Computed values

* 1T-platinum(IV) selenide, 2D slab, 2L: DFT (r2SCAN) ionisation energy 5.05 eV
* Sc3InN4(010) surface [C2/m], d_slab = 6.5 Å: DFT (PBE) ionisation energy 4.18 eV
* zinc telluride (ZnTe) [F-43m], (110) facet, d_slab = 8.6 Å: DFT (PBEsol) ionisation energy 5.18 eV [measured: ionisation energy 5.75 eV ((110) face)]
* Li2SnN2(11-20) surface [P-3m1], d_slab = 9.8 Å: PBE+D3(BJ) ionisation energy 4.33 eV
* Al2SeS [R3m], 2D slab, 3L: DFT (PBEsol) (remark: doubtful) ionisation energy 5.60 eV
* WRuO4(100) surface [P-421m], d_slab = 4.8 Å: DFT (PBEsol) ionisation energy 5.12 eV
* YScO3 [Pnma], (100) surface, 8.6 Å film: DFT (PBE) ionisation energy 5.81 eV
* Ge2STe [Cm], (010) surface, 8.1 Å film: DFT (PBE) ionisation energy 4.94 eV
* CuPt-ordered InGaSb2 [R3m], (11-20) surface, 6.7 Å film: DFT (LDA) ionisation energy 4.76 eV
* alpha-quartz GeO2 [P3221], (0001) surface, 7.6 Å film: DFT (PBE) ionisation energy 8.19 eV
* alpha-stannous sulfide, 2D slab, 1L nanosheet: HSE06@PBE ionisation energy 4.94 eV [measured: SnS (Pnma): ionisation energy 4.71 eV (single crystal, 300 K, XPS)]
* Rb3BrI2(110) surface [P4/mmm], d_slab = 12.1 Å: RPBE+D3 ionisation energy 4.98 eV